Computed values

BiCl6Cs3 (P21/c, monoclinic) by r2SCAN+rVV10 → cell volume per atom 37.9 Å³ per atom; vs measured: BiCl6Cs3 (C2/c): volume = 36.04 Å³/atom (diffraction)
B4Er2Ir5 (Fmmm, orthorhombic) by PBE → cell volume per atom 13.8 Å³ per atom
CuLiO2 (P42/mmc, tetragonal) by r2SCAN → cell volume per atom 9.8 Å³ per atom
Be7Co2Si2 (Cm, monoclinic) by PBE → cell volume per atom 8.9 Å³ per atom
AuBr2Rb3 (I4/mmm, tetragonal) by r2SCAN → cell volume per atom 41.8 Å³ per atom
NbO6ScSn2 (P-31c, trigonal) by r2SCAN+rVV10 → cell volume per atom 16.4 Å³ per atom
AlRh2Ti (I4/mmm, tetragonal) by r2SCAN → cell volume per atom 14.0 Å³ per atom
Br6CdK2Mg (C2/m, monoclinic) by r2SCAN → cell volume per atom 29.2 Å³ per atom